We ran PBEsol on ε-TiH2 in I4/mmm and found that its density of states within about 0.2 eV of the Fermi level is 0.381 states/eV per atom.

When SrPbNb2O6 in P4/mmm is calculated with PBE, the density of states within about 0.4 eV of the Fermi level is 0.330 states/eV per atom.

When LiAgF2(100) in Pmn2_1 (7.8 Å slab) is calculated with PBEsol, the ionization potential is 5.91 eV.

We ran PBE+D3(BJ) on Sb2Se2Te in R3m (under +3% of biaxial strain in the (0001) plane) and found that its lattice constant a is 4.230 Å and its lattice constant c is 27.68 Å. In the lab, unstrained Sb2Se2Te (R3m) shows a = 4.112, c = 29.495 Å (diffraction).

We ran revPBE on PtAl(110) in P4/mmm (18.1 Å slab) (remark: doubtful: it includes the strain energy of another functional's geometry) and found that its surface energy is 0.62 J/m².

We ran PW91 on SiGe in Cc and found that its calculated widest gap near the Fermi level is 0.578 eV and its calculated gap between filled and empty levels is 0.578 eV. In the lab, Si0.5Ge0.5 (alloy, amorphous) shows an optical gap of 1.45 eV (film, hydrogenated a-Si,Ge:H, about 50 at.% Ge, glow discharge, Tauc plot).

We ran PBE on C substituting for N in willemite-II Si3N4 in I-43d (12.5% C) and found that its lattice constant a is 6.545 Å, its mean distance from the doped site to its 3 nearest neighbours is 1.828 Å and its change in volume per atom is 2.413 %.

We ran PW91 on CoNiAl2 in P4/mmm and found that its density of states within about 0.2 eV of the Fermi level is 0.476 states/eV per atom, its mean Fermi velocity is 4.750 10⁵ m/s, its spin polarisation near the Fermi level is 19.46 % and its largest spin moment on one atom is 0.496 μB.

We ran r2SCAN+D3(BJ) on a 2D sheet of AlCl3 (aluminum chloride) in C2/m (N = 4 layers) and found that its ionization potential is 8.14 eV.

When Va_O× (site 2 of 4) in VNb2TaO8 in Cmm2 (vs. pure elements, 24 atoms/cell) is calculated with r2SCAN, the formation energy is 6.76 eV.

We ran PW91 on the (110) surface of chalcopyrite AgGaSe2 in I-42d (8.6 Å film) and found that its electron affinity is 4.44 eV.

When InBi (indium bismuthide) in Immm is calculated with PBEsol, the formation energy is 0.01 eV per atom.

When the (010) surface of Ga2AsN in Cm (5.3 Å film) is calculated with PBE (remark: doubtful: it includes the strain energy of another functional's geometry), the surface energy is 0.73 J/m².

When the (010) surface of CsI3 (cesium triiodide) in Pnma (13.6 Å slab) is calculated with PET-OMAD-S (machine-learned potential), the surface energy is 0.05 J/m².

We ran optB88-vdW on P_S (site 1 of 4) in Ta3NbS8 in Pmm2 (on 1 of 16 sublattice sites) (remark: doubtful) and found that its density of states within about 0.4 eV of the Fermi level is 0.631 states/eV per atom.

We ran PBE on the (110) surface of InP (indium phosphide) (12.5 Å slab) (remark: doubtful: it includes the strain energy of another functional's geometry) and found that its surface energy is 0.58 J/m². In experiments on the (110) surface of InP (F-43m), the surface energy is 0.86 J/m² (single crystal, (110) face, indentation bend fracture).

When LaNiBN(100) in P4/nmm (7.5 Å slab) is calculated with PET-OMat-S (machine-learned potential), the surface energy is 1.35 J/m².

When the (11-20) surface of TiS (titanium monosulfide) in P-6m2 (9.7 Å slab) is calculated with PBEsol, the mean distance to the nearest neighbour is 2.413 Å, the distance between the film's outermost nuclei is 8.369 Å and the shortest distance between two atoms is 2.381 Å.

We ran MACE-MPA-0 (machine-learned potential) on the (10-10) surface of HfSi (hafnium monosilicide) in P6_3/mmc (15.9 Å slab) and found that its surface energy is 1.38 J/m².

When Hg2Zn3S5(11-20) in R3m (7.8 Å slab) is calculated with rev-vdW-DF2 (remark: doubtful: it includes the strain energy of another functional's geometry), the surface energy is 0.38 J/m².

We ran LDA+U on a neutral P-on-Cr antisite in CrPS4 in C2/m (36-atom cell) and found that its net spin moment of the cell is 15 μB and its largest spin moment on one atom is 3.164 μB.

We ran PBEsol on Li4CaMgSi2(11-20) in R3m (4.5 Å slab) and found that its ionization potential is 3.07 eV.

When a 2D sheet of SnGeSeTe in Pm (N = 2 layers) is calculated with rev-vdW-DF2 (remark: doubtful), the ionization potential is 4.97 eV.

When GaAlNP in P3m1 is calculated with r2SCAN, the lattice constant a is 3.490 Å, the lattice constant c is 11.59 Å, the density is 3.849 g/cm³, the mean distance to the nearest neighbour is 2.046 Å and the shortest distance between two atoms is 1.891 Å.